## TiMo3CN3 [P3m1], neutral point defect V_N (site 2 of 3), vs. pure elements, 32 atoms/cell
PBEsol results
formation energy: 3.2 eV

## CdCaO2 [P-4m2], neutral point defect V_Ca, vs. pure elements, 32 atoms/cell
PET-OMat-S (machine-learned potential) results
formation energy: 8.7 eV

## TaWS2Se2 [P3m1], point defect Sb_Se (next to 3 Ta), dopant: Sb, 25%
PBE+D3(BJ) results
D(E) averaged from about 0.4 eV below to about 0.4 eV above EF: 0.304 states/eV per atom

## L10 FeNi [P4/mmm], (110) slab, 8.7 Å thick film
r2SCAN results
work function φ: 4.6 eV

## Fe2Ni [P-3m1], (10-11) surface, 9.9 Å film
PBEsol results
⟨dNN⟩: 2.384 Å
slab thickness d between the centres of the outermost atoms: 7.963 Å
minimum nearest-neighbour distance: 2.366 Å

## Cs4NF [C2/m], (010) slab, 6.8 Å thick film
WC results
remark: doubtful: it includes the strain energy of another functional's geometry
surface formation energy: 0.1 J m⁻²

## WSiC2 [P3m1], neutral point defect C_W (site 2 of 2), vs. pure elements, 32 atoms/cell
PET-OMat-S (machine-learned potential) results
formation energy: 2.0 eV

## Ga2NAs [P3m1], (11-20) slab, 9.0 Å thick film
PBEsol results
ionisation energy: 4.7 eV

## NaIn2 [P6/mmm], neutral point defect V_Na, 36-atom supercell
PBE results
D(E) averaged from about 0.4 eV below to about 0.4 eV above EF: 0.422 states/eV per atom

## ordered Mg0.5Cd0.25Zn0.25O [Cmmm], with -2% equibiaxial strain applied parallel to (110)
PBEsol results
cell length a: 6.101 Å
lattice parameter b: 6.327 Å
cell parameter along the c axis: 4.314 Å

## TaMoS4, neutral point defect Ta_Mo in a sheet, 36-atom supercell
optB88-vdW results
D(E) averaged from about 0.4 eV below to about 0.4 eV above EF: 0.464 states/eV per atom

## zinc-blende InSb [F-43m]
PBEsol results
cell volume per atom: 34 Å³ per atom
observed: volume = 33.85 Å³/atom (diffraction)